{"formula": "Ca3SnSe4", "sg": "P4/mmm", "case": "-2.4% biaxial strain in the (001) plane, other dimensions held", "xc": "LDA", "calculated band gap E_g [eV]": 0.2}
{"formula": "monoclinic BaCO3", "sg": "P21/m", "case": "at 8 GPa", "xc": "mTASK", "calculated band gap E_g [eV]": 6.7}
{"formula": "CdSn₃O₄", "sg": "Amm2, no. 38", "case": "biaxially strained by +2% in the (001) plane, cell otherwise fixed", "xc": "HSE06+D3(BJ)", "remark": "doubtful", "calculated band gap E_g [eV]": 0.7}
{"formula": "Li₃VO₄", "sg": "P-43m, no. 215", "xc": "LAK", "calculated band gap E_g [eV]": 4.2, "lab value": "Li3VO4 (Pmn21): optical gap = 3.87 eV (single crystal, UV-visible transmission edge)"}
{"formula": "PdNO₂F₆", "sg": "Cmmm, no. 65", "case": "under 1.5 GPa pressure", "xc": "HLE17", "calculated band gap E_g [eV]": 0.0}
{"formula": "Zr4PdAg", "sg": "Cmmm", "xc": "PBEsol", "calculated band gap E_g [eV]": 0.0}
{"formula": "2H-WS₂", "sg": "P6₃/mmc, no. 194", "xc": "LDA", "calculated band gap E_g [eV]": 0.9, "lab value": "band gap = 1.35 eV (2H)"}
{"formula": "rhombohedral NiF₃", "sg": "R-3c, no. 167", "xc": "HSE12s", "calculated band gap E_g [eV]": 0.0}
{"formula": "AgCuF₆", "sg": "P312, no. 149", "case": "+1.2% [11-20]/[1-100] shear strain", "xc": "HSE06", "calculated band gap E_g [eV]": 2.2}
{"formula": "CdSiP₂", "sg": "I-42d, no. 122", "case": "ε_[100] = +1%, uniaxial", "xc": "r2SCAN+D3(BJ)", "calculated band gap E_g [eV]": 1.5, "lab value": "unstrained CdSiP2 (chalcopyrite, I-42d): band gap = 2.2 eV (0 K)"}
{"formula": "Ag₂Al", "sg": "I4/mmm, no. 139", "xc": "PBEsol", "calculated band gap E_g [eV]": 0.0}
{"formula": "Mg3ZnO4", "sg": "P-6m2", "xc": "HSE06", "calculated band gap E_g [eV]": 4.1}